Simulation summary

At the DFT-HSE06 level, AgInTe2O8 (space group C2/m) (+1.5% biaxial strain in the (001) plane) (remark: without LO-TO splitting) shows a highest phonon wavenumber at q = 0 (without LO–TO splitting) of 871 cm⁻¹.
At the DFT-PBEsol level, cubic Mg2SiO4 (space group Fd-3m, No. 227) ((001) in-plane biaxial strain of -3.6%) (remark: without LO-TO splitting) shows a highest phonon wavenumber at q = 0 (without LO–TO splitting) of 863 cm⁻¹. Experiment gives unstrained Mg2SiO4 (spinel, Fd-3m) a highest zone-centre phonon of 837 cm⁻¹ (powder, micro-Raman).